DFT results

## Al5AsSb4 (I-4m2)
PET-OMAD-S (machine-learned potential) results
bulk elastic modulus: 54 GPa

## Li6BiSb (Pmmn), 2 + 2 superlattice
DFT (PBEsol) results
bulk elastic modulus: 32 GPa

## La3GaO (Pm-3m)
DFT-LDA results
bulk elastic modulus: 81 GPa

## LaZrSbO6 (P312)
PET-MAD-S 1.6 (machine-learned potential) results
bulk elastic modulus: 131 GPa

## C40 chromium disilicide
DFT (PBEsol) results
bulk elastic modulus: 211 GPa
measured: bulk modulus 172 GPa (single crystal)

## V2CuC (R-3m)
PET-OMat-S (machine-learned potential) results
bulk elastic modulus: 158 GPa

## CaEu2Zn2Ga (I4mm)
PET-OMat-S (machine-learned potential) results
bulk elastic modulus: 33 GPa

## In3Ga2B2P7 (R3m)
DFT (PBEsol) results
bulk elastic modulus: 83 GPa

## SrLuCo4Ge4 (Cmmm)
HSEsol results
bulk elastic modulus: 131 GPa

## Al2B5N6P (R3m)
PET-MAD-S 1.6 (machine-learned potential) results
bulk elastic modulus: 269 GPa

## Ta4WN5 (P-6m2)
DFT (PBEsol) results
bulk elastic modulus: 371 GPa

## ScCu5 (F-43m)
DFT (PBEsol) results
bulk elastic modulus: 140 GPa

## Ba2Li3Al (Cm)
DFT (PBEsol) results
bulk elastic modulus: 15 GPa

## Zr2MgIn (Pmmm)
HISS results
bulk elastic modulus: 89 GPa

## SiSb2S4 (R-3m)
rev-vdW-DF2 results
bulk elastic modulus: 39 GPa

## Na2InSbI3Br3 (P1)
MACE-MPA-0 (machine-learned potential) results
bulk elastic modulus: 11 GPa

## SnPtS3Se (C2/m)
DFT (PBEsol) results
bulk elastic modulus: 43 GPa

## V4MoAl (P4/mmm)
PET-MAD-S 1.6 (machine-learned potential) results
bulk elastic modulus: 154 GPa

## Ga3Al5Sb8 (R3m)
DFT (PBEsol) results
bulk elastic modulus: 53 GPa

## Ba2Ag (I4/mmm)
rev-vdW-DF2 results
bulk elastic modulus: 16 GPa

## LiInMn2Sn2 (Imma)
MACE-MPA-0 (machine-learned potential) results
bulk elastic modulus: 41 GPa

## WNi2 (Immm)
SevenNet-0 (machine-learned potential) results
bulk elastic modulus: 280 GPa

## MgGaBi (F-43m)
WC results
bulk elastic modulus: 42 GPa

## V3NbRu2 (P4/mmm)
PET-OMAD-S (machine-learned potential) results
bulk elastic modulus: 217 GPa

## In4AlSb5 (R3m)
MACE-MPA-0 (machine-learned potential) results
bulk elastic modulus: 42 GPa

## NiRh5 (P-6m2)
DFT (PBEsol) results
bulk elastic modulus: 276 GPa

## Rh3PtGa2 (P-3m1)
PET-OMat-S (machine-learned potential) results
bulk elastic modulus: 193 GPa

## W5Ta4 (C2/m)
MACE-MPA-0 (machine-learned potential) results
bulk elastic modulus: 307 GPa

## Mg3Te2Se (Immm)
SevenNet-0 (machine-learned potential) results
bulk elastic modulus: 54 GPa

## TaCu2Al (Fm-3m)
HSE06 hybrid DFT results
bulk elastic modulus: 167 GPa

## CsMgBeBr5 (P1)
DFT (PBEsol) results
bulk elastic modulus: 8 GPa

## Cr2Sn (I4/mmm)
HSE06 hybrid DFT results
bulk elastic modulus: 195 GPa